LAK predicts that B4 Ce1 [P4/mbm, #127] (remark: in its own antiferromagnetic order) has a net spin moment of 0.0 μB per atom.

PBE0 predicts that rutile-type CrO2 has a volume of 9 Å³/atom. Experimentally, it has a volume of 9.50 Å³/atom (diffraction).

BEEF-vdW predicts that FeSi-type RuGe has a computed energy gap of 0.1 eV. Experimentally, it has a band gap of 0.15 eV (B20 cubic, ceramic, electrical resistivity).

HSEsol predicts that Al5 Er3 O12 [Ia-3d, #230] has a volume of 10 Å³/atom. Measurements on it find a volume of 10.78 Å³/atom (293 K, diffraction).

r2SCANh predicts that B4C [Cm] has a total (electronic + ionic) dielectric constant of 8. In experiments on B4C (rhombohedral, R-3m), the static permittivity is 10.

HSE06 gives Br5 Nb1 [P-1, #2] a unit-cell parameter a of 7.420 Å, a b-axis length of 7.961 Å, a c of 10.215 Å, an α of 110.44 deg, a β of 89.92 deg and a lattice angle γ of 117.60 deg.

PBE0 gives Na1 Sb1 [P21/c, #14] (geometry optimized at the r²SCAN+rVV10 level) a computed direct band gap of 1.71 eV. In the lab, it shows a band gap of 0.82 eV.

revPBE gives NaI [Fm-3m] a frequency of the highest optical mode at Γ with LO–TO splitting of 155 cm^-1 and a longitudinal-optical (LO) phonon frequency at the Brillouin zone center of 155 cm^-1. Measurements on NaI (Fm-3m) find a zone-centre LO phonon of 170 cm⁻¹ (rock-salt, neutron scattering).

vdW-DF2 gives Ba2 Hg1 S5 [Pnma, #62] a unit-cell parameter a of 12.531 Å, a b-axis length of 8.951 Å and a c of 8.635 Å. When Ba2 Hg1 S5 (Pnma) is measured, a = 12.19, b = 8.677, c = 8.371 Å (293 K, diffraction, on the paper's own axes).

HSE06+D3 gives C40 VSi2 [P6422] a V spin moment of 0.37 μB.

HSEsol gives MgAgAs-type ErPdSb (remark: 4f levels left out) a computed direct band gap of 1.37 eV.

r2SCAN+D4 gives rock-salt KCl [Fm-3m] a zone-centre transverse optical phonon frequency of 149 cm^-1. Experiment gives it a zone-centre TO phonon of 143 cm⁻¹ (NaCl structure, 298 K, IR reflectivity analysis).

HSEsol gives pyrope garnet Mg3Al2Si3O12 a volume of 9 Å³/atom. In experiments on Mg3Al2Si3O12 (Ia-3d), the volume is 9.40 Å³/atom (298 K, diffraction).

LDA predicts that Al3 O12 Sc2 Y3 [Ia-3d, #230] has a computed direct band gap of 4.42 eV. Measurements on Al3 O12 Sc2 Y3 (Ia-3d) find a band gap of 6.0 eV (garnet, 298 K).

HSEsol predicts that alpha-quartz-type GaAsO4 has an elastic stiffness coefficient c33 of 91.8 GPa, an elastic stiffness coefficient c44 of 29.3 GPa and an elastic stiffness coefficient c66 of 16.6 GPa. In the lab, it shows a C33 of 103.5 GPa (single crystal, Brillouin spectroscopy), a C44 of 30.7 GPa (single crystal, Brillouin spectroscopy) and a C66 of 19.12 GPa (single crystal, Brillouin spectroscopy).

r2SCAN gives rhombohedral LaAlO3 [R-3c, #167] a computed direct band gap of 4.44 eV. As measured, LaAlO3 (R-3c) has a band gap of 5.6 eV (single crystal, optical measurement).

revPBE gives Al1 Sb1 a polycrystalline shear modulus G of 28.9 GPa, a polycrystalline elastic modulus E of 72.0 GPa, an isotropic Poisson's ratio of 0.245, an elastic stiffness coefficient c11 of 74.5 GPa, an elastic stiffness coefficient c12 of 33.2 GPa and an elastic stiffness coefficient c13 of 33.2 GPa. As measured, Al1 Sb1 (F-43m) has a shear modulus of 31.9 GPa, a Young's modulus of 79.4 GPa (zincblende, isotropic polycrystal average), a Poisson's ratio of 0.268 (isotropic average of measured elastic constants), a C11 of 89.39 GPa (sphalerite, 300 K, ultrasonic wave propagation) and a C12 of 44.25 GPa (zincblende, 300 K).

SCAN gives Ag2GeS3 [Cmc21] a volume of 22 Å³/atom. In experiments on it, the volume is 22.06 Å³/atom (diffraction).

r2SCANh gives Bi6Cu3S10I [Pnma] (on the r2SCAN structure) a computed energy gap of 1.3 eV.

PBE0 gives Al1 F6 Na3 [P21/c, #14] a formation energy from the elements of -3.3 eV atom⁻¹. As measured, it has a formation enthalpy of -3284 kJ/mol, or -3.404 eV/atom (cryolite, 298 K).

SCAN predicts that In1 Nb1 O4 [P2/c, #13] has an elastic stiffness coefficient c33 of 290 GPa, an elastic stiffness coefficient c44 of 73.6 GPa and an elastic stiffness coefficient c66 of 65.0 GPa.

r2SCAN predicts that MnP-type PdGe [Pnma] has a formation energy from the elements of -0.4 eV atom⁻¹.

r2SCANh gives Cs2AgVS4 [Fddd] a computed direct band gap of 2.49 eV.

AM05 predicts that Ge1 Ru2 Ti1 [Fm-3m, #225] has a unit-cell parameter a of 6.003 Å. As measured, it has a = 6.034 Å (polycrystal, 300 K, powder X-ray diffraction).